Simulation summary

According to r²SCAN+D3(BJ)-ATM, P incorporated on the C sublattice in Ti5C2N3 [#12] (1-in-6 replacement) has a substitutional energy of 2.06 eV.

According to PBE+D2, Zn3MgSi4N8 [#1] (remark: doubtful: it includes the strain energy of another functional's geometry) has an alloy formation enthalpy from the Pna21 parent compounds ZnSiN2 and MgSiN2 of -3.881 meV atom⁻¹.

At the DFT (PBE) level, a neutral Hf vacancy in HfTa2NbC3 [R3m] (28-atom cell, from the pure elements) shows a ΔEf of 5.29 eV.

At the LAK level, CdSb (cadmium monoantimonide) [#61] shows a theoretical lowest direct bandgap of 0.723 eV.

At the DFT (PBE) level, In2Sc5N7 [#12] shows a theoretical widest DOS gap near the Fermi level EF of 0.925 eV and a theoretical energy separation between the highest filled and lowest empty states of 0.925 eV.

According to DFT (PBE), the (110) surface of Ba2InBi [Amm2] (7.2 Å film) has an average nearest-neighbor distance of 3.356 Å, an extent of the slab's atomic coordinates along the surface normal of 5.401 Å and a minimum nearest-neighbour distance of 3.092 Å.

According to rev-vdW-DF2, an atomically thin sheet of orthorhombic germanium(II) sulfide (3-layer) has an electron affinity of 3.77 eV. Experimentally, GeS (Pnma) has an electron affinity of 4.11 eV (photoemission ionisation energy minus band gap).

At the DFT (PBEsol) level, a (1 0 0) slab of Mo2WTa2 [#12] (film 19.6 angstroms in thickness) shows an electron work function of 3.67 eV.